Computed values

We ran r2SCAN on rhombohedral ordered NaBr0.25Cl0.75O3 [R3] and found that its r2SCAN gap without the coupling is 5.57 eV.
We ran r2SCAN on trigonal Mg3Cd2O6H2 [P-3m1] and found that its r2SCAN gap without the coupling is 2.58 eV.
When triclinic C10H24AlNO [P-1] is calculated with r2SCAN, the r2SCAN gap without the coupling is 4.63 eV.
When monoclinic MgAs2Se4 [C2/m] is calculated with r2SCAN, the r2SCAN gap without the coupling is 1.00 eV.
When paraelectric Sn2P2S6 is calculated with r2SCAN, the r2SCAN gap without the coupling is 2.02 eV.
When monoclinic C15H12O2 [P21] is calculated with r2SCAN, the r2SCAN gap without the coupling is 4.12 eV.
We ran r2SCAN on KBi3O4I2 [Amm2] and found that its r2SCAN gap without the coupling is 2.22 eV.
We ran r2SCAN on monoclinic C8H18N4O5 [C2] and found that its r2SCAN gap without the coupling is 4.10 eV.
We ran r2SCAN on C12H23NO4 [Cc] and found that its r2SCAN gap without the coupling is 5.41 eV.
When monoclinic Al2La4O9 [P21/c] is calculated with r2SCAN, the r2SCAN gap without the coupling is 4.89 eV.
We ran r2SCAN on monoclinic BiAgSrS3 [P21/m] and found that its r2SCAN gap without the coupling is 1.48 eV.
When orthorhombic HgTl2Cl2 [Cmcm] is calculated with r2SCAN, the r2SCAN gap without the coupling is 1.32 eV.
We ran r2SCAN on orthorhombic PdI2O6 [Pbca] and found that its r2SCAN gap without the coupling is 1.38 eV.
We ran r2SCAN on trigonal Mg2CaSb2 [P-3m1] and found that its r2SCAN gap without the coupling is 1.16 eV.
When hexagonal Ca3Be6B5O16F [P63/m] is calculated with r2SCAN, the r2SCAN gap without the coupling is 6.47 eV.
We ran r2SCAN on tetragonal CuCa2NSe [P4/mmm] and found that its r2SCAN gap without the coupling is 0.48 eV.
We ran r2SCAN on orthorhombic Cd3Sr4Li2P6 [Cmcm] and found that its r2SCAN gap without the coupling is 0.98 eV.
When cubic La3RbF10 [Fm-3m] is calculated with r2SCAN, the r2SCAN gap without the coupling is 7.11 eV.
When C10H11CdNO8 [P-1] is calculated with r2SCAN, the r2SCAN gap without the coupling is 2.97 eV.
When tetragonal Sr3Cs4Br10 [I4/mmm] is calculated with r2SCAN, the r2SCAN gap without the coupling is 4.97 eV.
When trigonal FrP3O8 [P-3] is calculated with r2SCAN, the r2SCAN gap without the coupling is 5.76 eV.
When orthorhombic ZnSrOTe [P212121] is calculated with r2SCAN, the r2SCAN gap without the coupling is 2.52 eV.
We ran r2SCAN on delafossite RhAgO2 [R-3m] and found that its r2SCAN gap without the coupling is 0.86 eV. Experimentally, it has an optical gap of 1.7 eV (the onset of absorption, at an unstated temperature, by diffuse reflectance, on a powder in KBr).
We ran r2SCAN on monoclinic ZnYF5 [C2/c] and found that its r2SCAN gap without the coupling is 5.92 eV.